{"formula": "Ga₄PAsSb₂", "sg": "P3m1", "case": "same cell size and shape as In₄PAsSb₂", "xc": "TASK", "theoretical band gap [eV]": 0.00}
{"formula": "In2Si2O7", "sg": "C2/m", "case": "-2.4% uniaxial strain along [010]", "xc": "GW (G0W0@r2SCAN)", "theoretical band gap [eV]": 5.34}
{"formula": "AgTlI₂", "sg": "I4/mcm", "case": "2 GPa", "xc": "hybrid DFT (HSE06)", "theoretical band gap [eV]": 1.93}
{"formula": "HfRuRhGa", "sg": "F4̄3m", "xc": "DFT-LDA", "theoretical band gap [eV]": 0.00}
{"formula": "In₃Ga₂Al₂As₇", "sg": "I4̄m2", "xc": "hybrid DFT (HSE06)", "theoretical band gap [eV]": 1.11}
{"formula": "Ge₃O₄", "sg": "P2₁/c", "xc": "hybrid DFT (HSE06)", "theoretical band gap [eV]": 3.58}
{"formula": "Hg₄Zn₂SeTe₅", "sg": "Cm", "xc": "DFT-LDA", "theoretical band gap [eV]": 0.00}
{"formula": "PbRuTeO₆", "sg": "P312", "case": "-2% (0001) biaxial strain", "xc": "DFT (PBEsol)", "theoretical band gap [eV]": 0.00}
{"formula": "Pd", "sg": "Fm-3m", "case": "-1.6% biaxial strain in the (110) plane", "xc": "hybrid DFT (HSE06)", "theoretical band gap [eV]": 0.00, "lab value": "unstrained Pd (Fm-3m): band gap = 0 eV (a metal, no gap)"}
{"formula": "NbS2", "sg": "R-3m", "case": "-1.5% biaxial strain in the (0001) plane, other dimensions held", "xc": "GFN1-xTB (tight binding)", "theoretical band gap [eV]": 0.00, "lab value": "unstrained NbS2 (phase not stated): band gap = 0 eV (a metal, no gap)"}
{"formula": "Cd2ZnO3", "sg": "Cc", "case": "at 10 GPa", "xc": "DFT-LDA", "theoretical band gap [eV]": 0.00}
{"formula": "1T-HfSe2", "sg": "P-3m1", "case": "+1.6% uniaxial strain along [1-100]", "xc": "DD-PBE0", "theoretical band gap [eV]": 1.03, "lab value": "unstrained HfSe2 (P-3m1): band gap = 1.1 eV"}
{"formula": "Cs₂TeCl₄I₂", "sg": "I4/m", "xc": "DD-r2SCANH", "theoretical band gap [eV]": 3.09}
{"formula": "MoO₂I₂", "sg": "C2/c", "case": "2 GPa", "xc": "DFT (r2SCAN)", "theoretical band gap [eV]": 0.00}
{"formula": "A15 W", "case": "-1.5% (001) biaxial strain", "xc": "hybrid DFT (HSE06)", "theoretical band gap [eV]": 0.00, "lab value": "unstrained W (β, Pm-3n): band gap = 0 eV (a metal, no gap)"}
{"formula": "RbBiTe₂", "sg": "R3̄m", "xc": "B1WC", "theoretical band gap [eV]": 1.69}